Simulation summary

DFT-PBEsol predicts that AlGaPSb (R3m, No. 160) (remark: without LO-TO splitting) has a highest phonon wavenumber at q = 0 (without LO–TO splitting) of 378 cm-1.

As measured, GaN (F-43m) has a highest zone-centre phonon of 552 cm⁻¹. PET-OMat-S (machine-learned potential) predicts that zinc blende GaN (F-43m, No. 216) (remark: without LO-TO splitting) has a highest phonon wavenumber at q = 0 (without LO–TO splitting) of 513 cm-1.

DFT-PBE predicts that GeTiO3 (P4mm, No. 99) (remark: without LO-TO splitting) has a highest phonon wavenumber at q = 0 (without LO–TO splitting) of 838 cm-1.

SevenNet-l3i5 (machine-learned potential) gives ReMoC2Te2 (P2/m, No. 10) (remark: doubtful: it relaxed to a cell whose proportions differ from the given one's by over 8%; without LO-TO splitting) a highest phonon wavenumber at q = 0 (without LO–TO splitting) of 857 cm-1.

DFT-PBE predicts that AlGaIn2O6 (R3, No. 146) (remark: without LO-TO splitting) has a highest phonon wavenumber at q = 0 (without LO–TO splitting) of 629 cm-1.

DFT-PBE predicts that ZnMg2O3 (P-3m1, No. 164) (remark: without LO-TO splitting) has a highest phonon wavenumber at q = 0 (without LO–TO splitting) of 598 cm-1.

In the lab, GaSe (P63/mmc) shows a highest zone-centre phonon of 306.4 cm⁻¹ (hexagonal layered (beta), single crystal, Raman scattering). r2SCAN+D3(BJ) predicts that beta-GaSe (remark: without LO-TO splitting) has a highest phonon wavenumber at q = 0 (without LO–TO splitting) of 318 cm-1.

In the lab, MoSSe (Janus 2H-type monolayer, P3m1) shows a highest zone-centre phonon of 444 cm⁻¹ (monolayer, 10 K, Raman). rev-vdW-DF2 gives MoSSe (P63mc) (+2.4% biaxial strain in the (0001) plane, other dimensions held) (remark: without LO-TO splitting) a highest phonon wavenumber at q = 0 (without LO–TO splitting) of 416 cm-1.

DFT (LDA) gives BiSnSbS4 (R3m, No. 160) (remark: without LO-TO splitting) a highest phonon wavenumber at q = 0 (without LO–TO splitting) of 266 cm-1.

MACE-MPA-0 (machine-learned potential) predicts that SnSiS4 (P2, No. 3) (remark: without LO-TO splitting) has a highest phonon wavenumber at q = 0 (without LO–TO splitting) of 453 cm-1.

DFT-PBEsol predicts that InLi2La (Fm-3m, No. 225) (remark: without LO-TO splitting) has a highest phonon wavenumber at q = 0 (without LO–TO splitting) of 320 cm-1.

As measured, PbS (Fm-3m) has a highest zone-centre phonon of 65 cm⁻¹ (at 300 K). DFT-PBE gives galena (PbS) (Fm-3m, No. 225) (remark: doubtful; without LO-TO splitting) a highest phonon wavenumber at q = 0 (without LO–TO splitting) of 44 cm-1.

GFN1-xTB (tight binding) gives 1T-NbSe2 (P-3m1, No. 164) (remark: without LO-TO splitting) a highest phonon wavenumber at q = 0 (without LO–TO splitting) of 274 cm-1.

PET-OMat-S+D3(BJ) (machine-learned potential) predicts that Hg2SeTe (P-4m2, No. 115) (under +1.8% shear between [110] and [001]) (remark: without LO-TO splitting) has a highest phonon wavenumber at q = 0 (without LO–TO splitting) of 149 cm-1.

PET-OMat-S (machine-learned potential) gives Fe2CO (R-3m, No. 166) (remark: without LO-TO splitting) a highest phonon wavenumber at q = 0 (without LO–TO splitting) of 330 cm-1.

As measured, unstrained GaAs (F-43m) has a highest zone-centre phonon of 269 cm⁻¹ (far-infrared ellipsometry). optB88-vdW gives zinc blende GaAs (F-43m, No. 216) (under +4.5% shear between [110] and [001]) (remark: without LO-TO splitting) a highest phonon wavenumber at q = 0 (without LO–TO splitting) of 262 cm-1.

MACE-MPA-0 (machine-learned potential) predicts that Nb2ScLiO6 (P4/mmm, No. 123) (remark: without LO-TO splitting) has a highest phonon wavenumber at q = 0 (without LO–TO splitting) of 711 cm-1.

PET-MAD-S 1.6 (machine-learned potential) gives Hg2Pt (P4/mmm, No. 123) (under uniaxial strain of +3% in the [110] direction, other dimensions fixed) (remark: without LO-TO splitting) a highest phonon wavenumber at q = 0 (without LO–TO splitting) of 151 cm-1.

MACE-MPA-0 (machine-learned potential) gives TiHfS4 (P21/m, No. 11) (remark: without LO-TO splitting) a highest phonon wavenumber at q = 0 (without LO–TO splitting) of 326 cm-1.

Experiment gives InAs (P63mc) a highest zone-centre phonon of 217.2 cm⁻¹ (nanostructure, 78 K, Raman scattering). DFT-r2SCAN predicts that 2H-InAs (remark: without LO-TO splitting) has a highest phonon wavenumber at q = 0 (without LO–TO splitting) of 212 cm-1.

DFT-PBE gives IrCu2 (P-3m1) (-3% biaxial strain in the (0001) plane) (remark: without LO-TO splitting) a highest phonon wavenumber at q = 0 (without LO–TO splitting) of 235 cm-1.

SevenNet-l3i5 (machine-learned potential) gives NbRuO4 (I-4m2, No. 119) (remark: without LO-TO splitting) a highest phonon wavenumber at q = 0 (without LO–TO splitting) of 508 cm-1.

DFT-PBE predicts that SbBP2 (P3m1, No. 156) (remark: without LO-TO splitting) has a highest phonon wavenumber at q = 0 (without LO–TO splitting) of 623 cm-1.

DFT-PBEsol gives LaB2 (P6/mmm, No. 191) (remark: without LO-TO splitting) a highest phonon wavenumber at q = 0 (without LO–TO splitting) of 610 cm-1.